First-principles data

Formula, Space group, System, Theory, Result, lab value
anti-CdI2-type Ti2O, P-3m1, -, PBE, length of lattice vector a 2.980 angstrom; cell length c 4.808 angstrom; density 5.019 g cm⁻³; avg. NN distance rNN 2.145 angstrom; shortest interatomic distance d_min 2.145 angstrom, "a = 2.959, c = 4.845 Å (hexagonal), density 5 g/cm³ (hexagonal, X-ray density)"
RhCu5Al6, Pmmm, -, PBEsol, length of lattice vector a 2.998 angstrom; b-axis lattice constant 6.022 angstrom; cell length c 8.594 angstrom, -
sinoite (Si2N2O), -, -, PBE, length of lattice vector a 8.966 angstrom; b-axis lattice constant 5.550 angstrom; cell length c 4.898 angstrom; density 2.730 g cm⁻³; avg. NN distance rNN 1.677 angstrom; shortest interatomic distance d_min 1.639 angstrom, "a = 8.872, b = 5.492, c = 4.849 Å (diffraction, on the paper's own axes), density 2.81 g/cm³ (orthorhombic, theoretical density)"
ScInSi2O7, C2, "Sb substituting for Si, 1 in 6", PBEsol, length of lattice vector a 6.623 angstrom; b-axis lattice constant 8.752 angstrom; cell length c 4.760 angstrom; average bond length at the dopant site (4 nearest neighbors) 2.016 angstrom; per-atom volume change ΔV/V0 3.510 %, -
NbSe2Br2, "P-1, triclinic", -, PBE+D3(BJ), length of lattice vector a 6.617 angstrom; b-axis lattice constant 6.704 angstrom; cell length c 7.303 angstrom; density 5.383 g cm⁻³; avg. NN distance rNN 2.543 angstrom; average spacing between neighboring layers 6.565 angstrom, "a = 6.66, b = 6.72 Å (on the paper's own axes)"
Si8C5Ge3, "P-4, tetragonal", -, PBEsol, length of lattice vector a 4.807 angstrom; cell length c 9.418 angstrom, -
trigonal Te, "P3121, trigonal", -, PBEsol, length of lattice vector a 4.323 angstrom; cell length c 5.949 angstrom; density 6.602 g cm⁻³; avg. NN distance rNN 2.905 angstrom; shortest interatomic distance d_min 2.905 angstrom, "a = 4.46, c = 5.93 Å (A8), density 6.24 g/cm³ (hexagonal (trigonal symmetry), 298 K)"
Ta-Al compound TaAl, "R-3m, rhombohedral", -, PBE, length of lattice vector a 2.922 angstrom; cell length c 14.08 angstrom; density 9.950 g cm⁻³; avg. NN distance rNN 2.890 angstrom; shortest interatomic distance d_min 2.890 angstrom, -
hafnium zirconium aluminum carbide (HfZr2AlC4), "Pmmm, orthorhombic", "zirconium-site niobium, Nb doping level: 25%", r2SCAN, length of lattice vector a 3.240 angstrom; b-axis lattice constant 4.587 angstrom; cell length c 6.443 angstrom; average bond length at the dopant site (6 nearest neighbors) 2.239 angstrom; per-atom volume change ΔV/V0 -2.558 %, -
ordered Sb2Te2.5Se0.5, "P1, triclinic", -, PBEsol, length of lattice vector a 4.227 angstrom; b-axis lattice constant 7.335 angstrom; cell length c 10.20 angstrom, -
Sn, "P63/mmc, hexagonal", -, PBEsol, length of lattice vector a 4.618 angstrom; cell length c 15.11 angstrom, -
ferroelectric LiTaO3, R3c, "Pb substituting for Li, 1 in 8", r2SCAN, length of lattice vector a 5.291 angstrom; cell length c 13.80 angstrom; average bond length at the dopant site (6 nearest neighbors) 2.513 angstrom; per-atom volume change ΔV/V0 5.892 %, -